Computed values

* Zr5Sn3S in P63/mcm, (10-10) surface: r2SCAN meta-GGA E_surf 1.67 J/m^2
* TmNiC2 in Amm2: r2SCAN meta-GGA mass density 9.03 g/cm³, formation energy with respect to competing phases -70 meV per atom, electronic DOS g(EF) 0.23 per eV per atom
* AlHS in Pnnm: HSE06 hybrid DFT calculated minimum direct band gap 4.42 eV
* wurtzite-derived Mg2N3P(010) surface: r²SCAN+rVV10 E_surf 1.81 J/m^2
* BiCu16B15Se32 in I-4: r²SCANh volume 17.5 Å3/atom
* CGeTi2 MAX phase: r2SCAN meta-GGA net magnetic moment μ 0.00 Bohr magnetons per atom
* CaGeLi2O4(110) surface in I-42m, #121: r²SCAN+rVV10 semilocal ionization energy 5.15 eV, χ (semilocal DFT) 0.12 eV
* K2NiF4-type Ca2O4Si: r2SCAN meta-GGA net magnetic moment μ 0.00 Bohr magnetons per atom
* Sc2Zr2Co2In5 in P2/m, (001) surface: RPBE RPBE ΔE_ads(*H) -0.54 eV, RPBE ΔE_ads(*N) -0.55 eV, RPBE adsorption energy of H relative to that of N 0.01 eV
* I5InPb2 in I4/mcm, #140: r²SCAN+rVV10 net magnetic moment μ 0.00 Bohr magnetons per atom
* IrNTi3 in Cmcm, #63: r2SCAN meta-GGA B0 217 GPa
* Cs3ScSe3 in P21/c: HSE06 hybrid DFT calculated minimum direct band gap 3.36 eV, calculated SOC-corrected band gap 3.20 eV
* BeMgP4Sn2(110) surface in I-4, #82: r2SCAN meta-GGA E_surf 0.86 J/m^2
* InGa3O6 in Cm: r²SCAN, without spin-orbit coupling, over all directions effective mass of electrons 0.25 m_e
* MnPt6Zn5(010) surface in Cmmm, #65: r2SCAN meta-GGA E_surf 1.78 J/m^2
* Cu3Ni7 in C2/m, #12: DFT (PBEsol) volume 10.6 Å3/atom
* AsCu3 in Pm-3m, #221: r2SCAN meta-GGA volume 12.7 Å3/atom [measured: AsCu3 (P-3c1): volume = 13.48 Å³/atom (diffraction)]
* CdCu2S2SnTe2 in C2, #5: r²SCAN+rVV10 mass density 5.62 g/cm³, formation energy with respect to competing phases 36 meV per atom, E_coh 3.39 eV atom⁻¹
* NNb3Si in Cmcm, #63: r2SCAN meta-GGA net magnetic moment μ 0.00 Bohr magnetons per atom
* Ce2Co12Si7 in P-6, #174: r2SCAN meta-GGA net magnetic moment μ 0.23 Bohr magnetons per atom
* BrClNa2 in R-3m, #166: r²SCAN+rVV10 formation energy from the elements -1.97 eV atom⁻¹
* MgO16Zn15 in Cm, #8: r²SCANh formation energy from the elements -1.74 eV atom⁻¹
* Ag2ZnSiS4 in Pc, carriers: electrons: HSE06 hybrid DFT effective mass m* of electrons along the axis of smallest mass from the HSE06 hybrid functional 0.22 m_e, me* (HSE06, heaviest direction) 0.25 m_e, assured electron density-of-states effective mass (HSE06) 0.23 m_e, n-type Fermi surface complexity factor Nv*K* from HSE06 1, assured electron Fermi-surface complexity factor Nv*K* at the HSE06 level 1, minimum same-k energy spacing from the lowest conduction band to the next near the conduction band minimum in HSE06 1.1 eV
* inverse spinel O4SnZn2 in Imma, #74: r²SCAN+rVV10 shear modulus 65 GPa, Young's modulus 173 GPa
* GaIn3O6 in Ia-3, #206, nonmagnetic calculation: r2SCAN meta-GGA calculated minimum direct band gap 1.84 eV
* BaNiSn3 in I4mm, #107: r2SCAN meta-GGA net magnetic moment μ 0.00 Bohr magnetons per atom
* Cd2Y13 in P-1, #2: r²SCAN+rVV10 (remark: the magnetic order is undecided) maximum local magnetic moment 0.25 μ_B, μ0M 0.00 T, unsigned degree of spin polarisation at EF 0.00 %, ferromagnetic stabilization energy relative to the lowest competing magnetic order -1 meV per magnetic atom
* In16S48Sc15V in P1, #1: HSE06+D3 volume 22.2 Å3/atom
* Ce2ZnBi4 in P-4m2: r²SCAN+rVV10 maximum local magnetic moment 1.03 μ_B, μ0M 0.00 T, unsigned degree of spin polarisation at EF 5 %, ferromagnetic stabilization energy relative to the lowest competing magnetic order -8 meV per magnetic atom
* Cd16ReSi15N32 in P1: r2SCAN meta-GGA (remark: the magnetic order is undecided) maximum local magnetic moment 0.56 μ_B, μ0M 0.02 T, unsigned degree of spin polarisation at EF 77 %, ferromagnetic stabilization energy relative to the lowest competing magnetic order 0.0 meV per magnetic atom
* PtSi64 in R-3m, #166, Ag in an interstitial position (Ag_i): a hydrogen-like model (on r²SCAN's band mass) (remark: a hydrogen-like estimate) donor transition level below the conduction band minimum 0.03 eV, energy separation between the deepest defect level and the nearest band edge 0.03 eV
* RbAu2Bi4 in P42/mnm, (100) surface: r2SCAN meta-GGA *OH adsorption energy ΔE from r2SCAN -0.06 eV, *OOH adsorption energy ΔE from r2SCAN 3.29 eV, E_ads(OH) − E_ads(OOH) (r2SCAN) -3.354 eV